At the LDA level, Ge7Si (P3m1) (-2.25% uniaxial deformation along [11-20]) shows an energy relative to the unstrained cell of 5.269 meV/atom and a uniaxial stress, positive in tension of -3.512 GPa.
At the PET-OMat-S (machine-learned potential) level, Co4Pd3Ni (Amm2) shows a bulk modulus of 175 GPa.
According to GGA-PBEsol, a free-standing 2D crystal of Sn2Ge2P2IBr (isotropic in-plane strain of +1.5%) (remark: doubtful) has an ionization potential of 5.35 eV.
According to GGA-PBE, BaPbHf2O6 (Pmm2) (+0.8% uniaxial deformation along [001]) (remark: doubtful) has a hole mass (harmonic mean over directions) of 1.553 m_e.
At the MACE-MPA-0 (machine-learned potential) level, TlBi2 (P6/mmm) (remark: without LO-TO splitting) shows a highest zone-center phonon of 68 cm-1.
According to revTPSS, CsCl-type ruthenium monoaluminide ((001)-plane biaxial strain: +1.2%) has a volume of 13.4 Å³/atom. In experiments on unstrained RuAl (Pm-3m), the volume is 13.39 Å³/atom (diffraction).
According to LDA, a free-standing 2D crystal of ScSbSeTe2 (isotropic in-plane strain of +2%) has a lowest optical phonon at the zone centre (negative if imaginary) of 53.75 cm⁻¹.
At the MACE-MPA-0 (machine-learned potential) level, IrPtCu9Al (Imm2) shows a formation energy of -0.06 eV/atom.
At the GGA-PBE level, Ge5SiN8 (F-43m) (-1% biaxial strain in the (001) plane) shows a theoretical band gap of 1.85 eV.
According to GGA-PBEsol, Ba2AgSb (Fm-3m) (under biaxial strain of +3% in the (001) plane, other dimensions fixed) has a mean in-plane stress, positive in tension of 2.116 GPa.
According to GGA-PBE, Ga4PAs3 (P3m1) (under 3 GPa pressure) has a hole mass (harmonic mean over directions) of 0.131 m_e.
At the SevenNet-l3i5 (machine-learned potential) level, PbNbO3 (I4/m) (remark: doubtful: it relaxed to a cell whose proportions differ from the given one's by over 8%) shows a volume of 18.3 Å³/atom.
According to PET-OMAD-S+D3(BJ) (machine-learned potential), CuAlTe2 (copper aluminium ditelluride) (I-42d) has a volume of 26.0 Å³/atom.
At the revPBE level, Ru3Ga4 (C2/m) ((100)-plane biaxial strain: -1%) shows a theoretical band gap of 0.00 eV.
According to SevenNet-l3i5 (machine-learned potential), Sr2ZrHfO6 (P4/mmm) has a volume of 14.5 Å³/atom.
According to r²SCAN+rVV10, W4S3Se2Te3 (Pm) (-1.5% biaxial strain in the (001) plane) has a longest distance from Se to its first shell of neighbours of 2.566 Å and a strain normal to the (001) plane of 1.175 %.
According to PBE+D3, LiCuS (P63/mmc) ((0001)-plane biaxial strain: +3%) has a hole mass (harmonic mean over directions) of 0.281 m_e, an energy relative to the unstrained cell of 18.73 meV/atom and a mean in-plane stress, positive in tension of 6.463 GPa.
According to GW (G0W0 from PBE), SnSiO4 (P21212) has a theoretical band gap of 4.46 eV.
According to GGA-PBEsol, a free-standing 2D crystal of HfTiS2Se2 (isotropic in-plane strain of +1%) has a theoretical band gap of 0.00 eV.
According to MACE-MPA-0 (machine-learned potential), TiW2 (Cmmm) ((001)-plane biaxial strain: -0.75%) has a volume of 16.0 Å³/atom.
At the GGA-PBEsol level, Fe2Pt (I4/mmm) shows a density of states within about 0.2 eV of the Fermi level of 0.929 states/eV per atom, a mean Fermi velocity of 3.281 10⁵ m/s, a spin polarisation near the Fermi level of -63.77 % and a largest spin moment on one atom of 2.699 μB.
According to GGA-PBE, YRuBi (F-43m) (remark: without LO-TO splitting) has a highest zone-center phonon of 146 cm-1.
According to vdW-DF2, Pb2ZrHfO6 (Cm) (remark: doubtful) has an electron effective mass of 0.36 m_e.
According to r²SCAN, L10 NiCu (P4/mmm) (remark: doubtful) has a density of states within about 0.2 eV of the Fermi level of 1.029 states/eV per atom.
According to GGA-PBE, Ta2SiGe3 (Amm2) has a density of states within about 0.2 eV of the Fermi level of 0.286 states/eV per atom.
At the r²SCAN+rVV10 level, BN (boron nitride) (P-6m2) (under biaxial strain of -2.4% in the (0001) plane, other dimensions fixed) shows an energy relative to the unstrained cell of 38.75 meV/atom and a mean in-plane stress, positive in tension of -30.80 GPa.
At the GGA-PBEsol level, fluorite TiO2 (Fm-3m) shows a theoretical smallest direct gap of 1.795 eV. Measurements on TiO2 (anatase, I41/amd) find a smallest direct gap of 3.5 eV.
At the PET-OMat-S (machine-learned potential) level, HfTiSi4 (F222) (remark: without LO-TO splitting) shows a highest zone-center phonon of 385 cm-1.
At the HSE06 level, La2LuAlO6 (R-3) shows a theoretical smallest direct gap of 6.416 eV.
At the GGA-PBEsol level, hexagonal diamond Si (P63/mmc) (-0.5% uniaxial strain along [1-100]) shows a lowest optical phonon at the zone centre (negative if imaginary) of 94.06 cm⁻¹.
At the PET-OMat-S (machine-learned potential) level, Ni3Zn3Ge2 (Pm) shows a volume of 13.0 Å³/atom.
At the PBE+D3(BJ) level, Mo2SSe3 (P-3m1) (-0.8% biaxial strain in the (0001) plane) shows an energy relative to the unstrained cell of 1.969 meV/atom and a mean in-plane stress, positive in tension of -1.935 GPa.